Calculated properties

HSEsol gives C10H12P2O4 (P-1, #2) (at p = 2 GPa) a theoretical E_g^dir of 4.385 eV.

DFT-HSE06 predicts that Zn3Y2O6 (R3m) has a theoretical E_g^dir of 3.098 eV.

revM06 predicts that Cu2CaSe2 (P-3m1, #164) has a theoretical E_g^dir of 3.676 eV.

DD-PBE0 gives K2NaHfOF5 (I4mm) a theoretical E_g^dir of 9.132 eV.

DFT-HSE06 gives Cd3Hg2Zn3S8 (P3m1) (-1% uniaxial strain along [0001]) a theoretical E_g^dir of 1.648 eV.

In the lab, HfO2 (phase not stated) shows a smallest direct gap of 5.9 eV. DFT-HSE06 predicts that ferroelectric orthorhombic hafnia has a theoretical E_g^dir of 6.328 eV and a m_h* (harmonic average over directions) of 1.824 m0.

DFT-HSE06 predicts that NaLiV2Se3S (C2/m) (+1.5% biaxial strain in the (001) plane) has a theoretical E_g^dir of 0.739 eV, a total energy per atom referenced to zero strain of 3.653 meV/atom and an average in-plane normal stress (+ tensile, − compressive) of 2.233 GPa.

HSE06+D3(BJ) gives Ga2SSe2 (P-3m1, #164) a theoretical E_g^dir of 1.069 eV.

BEEF-vdW predicts that Hg2AuAg3O8 (P-1, #2) (uniaxially strained by +2% along [100]) has a theoretical E_g^dir of 0.872 eV.

evGW@r2SCAN predicts that AlNi2Hf2As (I-42d, #122) (+2% [001] uniaxial strain, lateral dimensions fixed) has a theoretical E_g^dir of 1.136 eV.

DFT-HSE06 gives Nb2Mg4O9 (P3, #143) a theoretical E_g^dir of 3.845 eV and a relative energy E_rel (reference: P-3c1 ordering) of 105.3 meV/atom.

In the lab, unstrained Nb2O5 (orthorhombic T-phase, Pbam) shows a band gap of 3.42 eV (powder, UV-vis spectroscopy). DFT-HSE06 predicts that N-Nb2O5 (C2/m) (+3% biaxial strain in the (100) plane) has a theoretical E_g^dir of 3.451 eV, a m_h* (harmonic average over directions) of 8.564 m0, a total energy per atom referenced to zero strain of 20.90 meV/atom and an average in-plane normal stress (+ tensile, − compressive) of 7.838 GPa.

evGW0@r2SCAN predicts that GaAs5Se6Te3 (P3m1, #156) has a theoretical E_g^dir of 0.728 eV.

HSE06+D3(BJ) gives GeGaSbSe (P3m1, #156) a theoretical E_g^dir of 0.474 eV.

PBEsol0 predicts that Pb3Si3N8 (P-6) (-0.8% biaxial strain in the (0001) plane) has a theoretical E_g^dir of 2.046 eV.

DFT-r2SCAN gives GeSiCSn (I212121) (+2% uniaxial strain along [010], other dimensions held) a theoretical E_g^dir of 1.075 eV.

DFT-r2SCAN gives Ca4Bi2O (I4/mmm) (+1.2% shear strain between [001] and [100]) a theoretical E_g^dir of 1.488 eV.

HSE12s gives Bi2AcLi2Ag (P-3m1, #164) (same cell size and shape as NaLi2AcBi2) a theoretical E_g^dir of 0.704 eV.

GW (G0W0 from PBEsol) gives Al4CO4 (aluminum tetraoxycarbide) (Cmc21, #36) ((001)-plane biaxial strain: +1%) a theoretical E_g^dir of 5.797 eV.

DFT-HSE06 predicts that GaAlSc5N7 (R3m, #160) ((0001)-plane biaxial strain: -1.5%) has a theoretical E_g^dir of 2.021 eV.

DFT-r2SCAN gives Ba3SrNb2O9 (P-3m1) (+1.2% uniaxial strain along [11-20]) a theoretical E_g^dir of 3.454 eV.

GW (G0W0 from PBE) predicts that Cd2SrAs2 (P-3m1, #164) has a theoretical E_g^dir of 0.613 eV.

DFT-HSE06 gives MgV2O2F8 (C2/m) (at 1 GPa) a theoretical E_g^dir of 5.199 eV.

DFT-HSE06 predicts that Al2In3PSb4 (Cm, #8) has a theoretical E_g^dir of 0.828 eV.

Experiment gives In2O3 (cubic, Ia-3) a band gap of 2.8 eV (direct). GLLB-SC predicts that corundum-type indium(III) oxide (R-3c, #167) has a theoretical E_g^dir of 3.006 eV.

DFT-r2SCAN predicts that In6AlAs6P (R3m) (-3% biaxial strain in the (0001) plane) has a theoretical E_g^dir of 0.381 eV.

r2SCAN+D3(BJ) predicts that C14H14Cl2ZnN2O (P-1, #2) (same cell size and shape as C14H14Cl2HgN2O) has a theoretical E_g^dir of 2.173 eV.

mBJ predicts that Ni2In-type strontium fluoride (P63/mmc, #194) (at p = 12 GPa) has a theoretical E_g^dir of 8.454 eV.

When Bi2Te2Se (R-3m) is measured, the band gap is 0.26 eV (tetradymite, rhombohedral, powder, 300 K, diffuse reflectance FT-IR). HSE06+D3 predicts that tetradymite-type Bi2Te2Se has a theoretical E_g^dir of 0.645 eV.

PBE0@PBE predicts that BiBr3 (bismuth bromide) (P21/c, #14) (+1% [010] uniaxial strain, lateral dimensions fixed) has a theoretical E_g^dir of 4.122 eV.

HISS predicts that C4H4N8O2 (P21/c, #14) (+2.4% [001] uniaxial strain, lateral dimensions fixed) has a theoretical E_g^dir of 4.136 eV and a m_h* (harmonic average over directions) of 4.397 m0.

vdW-DF-cx predicts that MgCdSe2 (Amm2) (-0.5% biaxial strain in the (100) plane) has a theoretical E_g^dir of 1.441 eV.